Computed values

Crystal	Symmetry	Case	experimental value	Functional	Remark	ω_max(Γ) [cm⁻¹]
Mn2Fe2Ni	I4mm, No. 107	uniaxially strained by -0.5% along [001]	-	SevenNet-0 (machine-learned potential)	without LO-TO splitting	412
ZrAgSn	P63mc, No. 186	-	-	PBEsol	without LO-TO splitting	196
W2Al	I4/mcm	-	-	optB88-vdW	without LO-TO splitting	517
Mg4NiRh	Cmmm, No. 65	ε_biax = -3% in the (010) plane, all other strains zero	-	PBEsol	without LO-TO splitting	335
tau-MnAl	-	uniaxially strained by +0.5% along [100]	-	HSE06	doubtful; without LO-TO splitting	266
chalcopyrite AgGaS2	I-42d	+1.5% uniaxial strain along [001], other dimensions held	unstrained AgGaS2 (I-42d): highest zone-centre phonon 368.3 cm⁻¹ (E(TO) mode)	PET-MAD-S 1.6 (machine-learned potential)	without LO-TO splitting	337
open-framework Si (Si24)	-	applied [010]–[001] shear of +2.25%	unstrained Si (diamond, Fd-3m): highest zone-centre phonon 520.2 cm⁻¹ (single crystal, 298 K, Raman scattering)	GFN1-xTB (tight binding)	without LO-TO splitting	477
K5H4Br	Immm	-	-	r2SCAN	without LO-TO splitting	723
AlNbO4	F-43m, No. 216	-	-	PET-OMat-S (machine-learned potential)	without LO-TO splitting	1015
RbNa2TeF	P4/mmm	-	-	SevenNet-0 (machine-learned potential)	without LO-TO splitting	235
TiPd7	I4/mmm, No. 139	(100) plane strained biaxially by +2.4%	-	PBEsol	without LO-TO splitting	220
LaRhPoO6	P312, No. 149	-	-	HSE06	without LO-TO splitting	662
L12 Ni3Fe	-	(001) plane strained biaxially by +2.4%	-	HSE12s	without LO-TO splitting	282
MgCdSn2P2As2	P1, No. 1	-	-	PET-OMat-S (machine-learned potential)	without LO-TO splitting	338
PtAu2In	I-4m2, No. 119	-	-	PBEsol	without LO-TO splitting	151
ZnTe	P63mc, No. 186	P = 2 GPa	ZnTe (F-43m) at ambient pressure: highest zone-centre phonon 176.8 cm⁻¹ (inelastic neutron scattering at room temperature)	HSE06	without LO-TO splitting	210
Hf4CoSi	I422, No. 97	-	-	MACE-MPA-0 (machine-learned potential)	without LO-TO splitting	277
Mg3HgO4	P3m1, No. 156	-	-	SevenNet-l3i5+D3(BJ) (machine-learned potential)	without LO-TO splitting	596
ellisite (Tl3AsS3)	R3m	-	highest zone-centre phonon 357 cm⁻¹ (powder, 77 K, infrared absorption)	r2SCAN	without LO-TO splitting	354
rock salt MgTe	-	P = 0.5 GPa	MgTe (phase not stated) at ambient pressure: zone-centre TO phonon 235 cm⁻¹ (300 K, Raman spectroscopy)	PBEsol	without LO-TO splitting	161
PdGeS4	P2/m, No. 10	P = 2 GPa	-	rVV10	without LO-TO splitting	335
MnP-type NiGe	-	(001) plane strained biaxially by -3%	-	PBEsol	without LO-TO splitting	299
Ca2PI	R-3m	-	-	LDA	without LO-TO splitting	264
IrCo7	Fm-3m, No. 225	-	-	PET-OMat-S (machine-learned potential)	without LO-TO splitting	255
4H hexagonal Ag	-	uniaxially strained by +2.4% along [11-20]	-	EAM (force field)	without LO-TO splitting	171
CdHg2Zn2Se5	R3m, No. 160	(0001) plane strained biaxially by +2.4%	-	PET-OMAD-S (machine-learned potential)	without LO-TO splitting	218
BaScAl	P4/nmm, No. 129	-	-	HISS	without LO-TO splitting	244
CdSbP	C2, No. 5	-	-	PBEsol	without LO-TO splitting	417
Na2TlNbO4	I-42m, No. 121	(001) plane strained biaxially by -3%	-	r2SCAN+D3(BJ)	without LO-TO splitting	818
Sn3Se3S2Te	P1, No. 1	-	-	r2SCAN+rVV10	without LO-TO splitting	296
zinc blende CuO	-	uniaxially strained by -1.2% along [110]	unstrained CuO (monoclinic tenorite, C2/c): highest zone-centre phonon 633.5 cm⁻¹ (powder, in situ Raman)	PBEsol	without LO-TO splitting	328
Mg2CdN2	I4/mmm, No. 139	at the lattice parameters of Mg2ZnN2	-	r2SCAN	without LO-TO splitting	838